{"formula": "Zr2TiO6", "sg": "C2/c", "case": "(111) surface", "xc": "r2SCAN meta-GGA", "specific surface energy [J m⁻²]": 0.80}
{"formula": "FeNbO2F4", "sg": "C2/c", "xc": "r²SCAN+U+rVV10", "E_form [eV/atom]": -2.88}
{"formula": "Ni2ScNbO6", "sg": "R3", "xc": "r²SCAN+U", "E_form [eV/atom]": -2.53}
{"formula": "SrLa3SbSe4", "sg": "P21/m", "xc": "r2SCAN meta-GGA", "density [g/cm3]": 5.66, "E_compound − E_competing phases [meV/atom]": 48, "DOS at the Fermi level [per eV per atom]": 0.05}
{"formula": "LaCr4N4", "sg": "I4/m", "xc": "r2SCAN meta-GGA", "density [g/cm3]": 6.64, "E_coh [eV/atom]": 4.95, "DOS at the Fermi level [per eV per atom]": 0.181}
{"formula": "TiSiO4", "sg": "I41/a", "xc": "r2SCAN meta-GGA", "shear modulus μ [GPa]": 87.2, "elastic modulus (E) [GPa]": 232}
{"formula": "Fe2(SO4)2(OH)2·7H2O", "sg": "P1", "xc": "r²SCAN+U+rVV10", "shear modulus μ [GPa]": 14, "elastic modulus (E) [GPa]": 38}
{"formula": "K2ZnSn", "sg": "Cmcm", "xc": "HSE06 hybrid DFT", "theoretical band gap E_g [eV]": 0.59}
{"formula": "CrMn4C3", "sg": "Cmcm", "xc": "r2SCAN meta-GGA", "net spin moment [Bohr magnetons per atom]": 1.34}
{"formula": "Ti2Ga2N", "sg": "P21/m", "xc": "r2SCAN meta-GGA", "net spin moment [Bohr magnetons per atom]": 0.00}
{"formula": "sodium metaniobate (NaNbO3)", "sg": "Fd-3m", "case": "compare: structure", "measured": "NaNbO3 (Pbcm): volume = 11.88 Å³/atom (diffraction), formation enthalpy = -1315.9 kJ/mol (298 K)", "xc": "GGA-PBEsol", "PBEsol equilibrium volume [Å³/atom]": 14.04, "PBEsol formation energy [eV/atom]": -2.451}
{"formula": "ThFe2B2", "sg": "I4/mmm", "xc": "r2SCAN meta-GGA", "bulk modulus B_0 [GPa]": 167}
{"formula": "Li2NiSn", "sg": "F-43m", "case": "start: r²SCAN", "xc": "G0W0's levels and their symmetry (from r²SCAN, with HSE06's spin-orbit coupling)", "G0W0 class margin [eV]": 0.50, "signed inversion gap at the G0W0 level (negative when bands are inverted) [eV]": -1.85}
{"formula": "Bi2SnTe4", "sg": "R-3m", "xc": "r²SCAN+rVV10", "net spin moment [Bohr magnetons per atom]": 0.00}
{"formula": "Mn4B6O12Te", "sg": "I-43m", "xc": "r²SCAN+U", "shear modulus μ [GPa]": 73, "elastic modulus (E) [GPa]": 191}
{"formula": "KBaNbMoO6", "sg": "Fddd", "case": "double counting: following, bands: pbesol, kelvin: 600", "xc": "PBEsol+DMFT at 600 K, paramagnetic", "DMFT gap in the paramagnetic phase [eV]": 0.0, "effective mass enhancement from dynamical mean-field theory": 2.04, "γ per formula unit (DMFT) [mJ/(mol K²)]": 29.7, "maximum persistent local magnetic moment along one axis in the paramagnetic state (DMFT) [Bohr magnetons]": 0.86, "highest DMFT-calculated instantaneous local moment along the quantization axis [Bohr magnetons]": 1.85}